Calculated properties

## Ni4ZnO5 [Immm]
r2SCAN results
remark: not the ground state
magnetic moment per atom: 0.8 μB per atom

## MgIn2As2 [P6_3/mmc], (10-10) facet, film thickness 10.5 Å
LDA results
calculated E_gap: 0.0 eV

## TiIrAl2, (100)-cut slab, t ≈ 8 Å, outermost Al atoms replaced with Ge
PBEsol results
density of electronic states g(E) within roughly 0.2 eV on either side of the Fermi level: 0.638 states/eV per atom

## Pt9Zn2In [P4/mmm], point defect V_Pt^0 (site 1 of 4), simulation box of 24 atoms
HSE06 results
density of electronic states g(E) within roughly 0.4 eV on either side of the Fermi level: 0.614 states/eV per atom

## HfRh4NiZn2 [P4/mmm], point defect V_Zn^0 (site 2 of 2), vs. pure elements, 32 atoms/cell
PBEsol results
formation energy: 3.2 eV

## PdAuNiSn2 [P3m1]
PET-OMat-S (machine-learned potential) results
single-crystal elastic constant C44: 16.28 GPa
Hill-averaged Poisson ratio: 0.423
longitudinal sound velocity v_l (polycrystalline): 3.426 km s⁻¹
speed of sound (shear waves, polycrystal): 1.254 km s⁻¹
θ_D from elastic constants: 159.1 K

## ScNi6Ge4 [P-6m2], point defect Ga_Ge (9-fold site), 1 out of 12
HSE06 results
density of electronic states g(E) within roughly 0.4 eV on either side of the Fermi level: 0.347 states/eV per atom

## LiCu3Cl4 [I-42m]
SOGGA results
onset energy of strong light absorption (abs. coeff. 10/μm): 3.607 eV
reflectance at 589 nm: 14.12 %
RI at 589 nm: 2.195
imaginary refractive index (589 nm): 0.125
RI at 193 nm: 2.168
imaginary refractive index (193 nm): 0.910

## YHf2N3, (11-20)-cut slab, slab thickness of about 10 Å, indexed in the ordered cell, Y atoms nearest the surface replaced with La
PBEsol results
workfunction: 2.7 eV

## Mg6MnGa2, (10-10)-cut slab, slab thickness of about 14 Å, indexed in the ordered cell, Ga atoms nearest the surface replaced with Al
HSE12s results
remark: doubtful
workfunction: 3.9 eV

## La4As2TeS [Imma], (110) facet, film thickness 15.3 Å
PBEsol results
workfunction: 2.9 eV

## TaPt, (110) film, about 9 Å thick ({11-22} on the underlying hexagonal axes), with Cu for the outermost Pt
r2SCAN results
density of electronic states g(E) within roughly 0.2 eV on either side of the Fermi level: 0.707 states/eV per atom

## CuZrF6 [C2/m], (001) surface, 4.1 Å film
r²SCAN+D3(BJ)-ATM results
valence band maximum below the vacuum level: 9.7 eV

## Rh4PdAl5 [P4/mmm]
HSE06 results
calculated E_gap: 0.0 eV

## Ni2AuIn2 [P3m1], neutral Au vacancy (11-fold site), 30-atom cell
HSE06 results
density of electronic states g(E) within roughly 0.4 eV on either side of the Fermi level: 0.417 states/eV per atom

## Ti2Al3 [I4/mmm], (100) facet, film thickness 8.3 Å
optB86b-vdW results
density of electronic states g(E) within roughly 0.2 eV on either side of the Fermi level: 0.865 states/eV per atom

## Lu3Sb3TeO12 [P1]
HSE12s results
remark: doubtful: it includes the strain energy of another functional's geometry
formation energy referenced to the R-3 phases of Sb6TeO12 and Lu6TeO12: 61.32 meV atom⁻¹

## Ca2GdO3 [C2/m]
HSE06 results
density of electronic states g(E) within roughly 0.4 eV on either side of the Fermi level: 0.145 states/eV per atom
largest local spin magnetic moment μ_spin: 7.068 μ_B

## Sr3SiCl2 [C2/m], point defect Se_Cl, 1 out of 10
r2SCAN results
lattice parameter along the a axis: 7.627 Å
unit-cell edge length b: 13.61 Å
length of lattice vector c: 4.445 Å
average bond length at the dopant site (6 nearest neighbors): 3.124 Å
relative change in mean atomic volume: -0.389 %

## Ba4SbTe2Br [I4/mmm], (100) facet, film thickness 6.9 Å
HSE06 results
E_surf: 0.3 J m-2

## MgZr2Al [P4/mmm], neutral Zr vacancy, 36-atom cell, from the pure elements
r2SCAN results
formation energy: 2.1 eV

## La3RhPt2Sn3 [P31m], neutral Sn vacancy, 27-atom cell, from the pure elements
r²SCAN+SOC results
remark: doubtful: it includes the strain energy of another functional's geometry
formation energy: 2.3 eV

## ZrTe2 [P63mc]
r²SCAN+D3(BJ) results
density of electronic states g(E) within roughly 0.4 eV on either side of the Fermi level: 0.275 states/eV per atom

## Co5Pd3 [I4/mmm], neutral Co-on-Pd antisite (next to 10 Co and 2 Pd), 32-atom cell
r2SCAN results
density of electronic states g(E) within roughly 0.4 eV on either side of the Fermi level: 0.856 states/eV per atom
electron spin polarization in an energy window around E_F: -69.57 %
total magnetization of the cell: 44.96 μ_B
largest local spin magnetic moment μ_spin: 2.126 μ_B

## NaC [Immm]
SevenNet-0 (machine-learned potential) results
V/N: 18 A^3/atom
measured: volume 18.05 Å³/atom (diffraction)

## CuHgSI [Pna2_1]
PET-MAD-S 1.6 (machine-learned potential) results
V/N: 26 A^3/atom
measured: volume 26.11 Å³/atom (diffraction)

## TiRu4Al3 [I4/mmm], point defect V_Ti^0, vs. pure elements, 32 atoms/cell
rev-vdW-DF2 results
remark: doubtful: it includes the strain energy of another functional's geometry
formation energy: 5.0 eV

## W2VSnS8 [Cm], point defect Mo_W (site 1 of 2), 1 out of 4
LDA results
remark: doubtful: it includes the strain energy of another functional's geometry
ΔE_sub: -0.3 eV

## RhPt5Pd4 [P4/mmm], (101) facet, film thickness 10.9 Å
PBEsol results
E_surf: 2.2 J m-2

## D03 Fe3Ga, point defect Cu_Fe (next to 8 Fe), 1 out of 24
r²SCAN+rVV10 results
remark: doubtful
total magnetization of the cell: 58.32 μ_B

## Ti4P3 [I-43d], S substituting for P, 1 in 12
LDA results
remark: doubtful: it includes the strain energy of another functional's geometry
ΔE_sub: -0.3 eV

## Ni2In3Bi [Fmm2]
LDA results
density of electronic states g(E) within roughly 0.4 eV on either side of the Fermi level: 0.498 states/eV per atom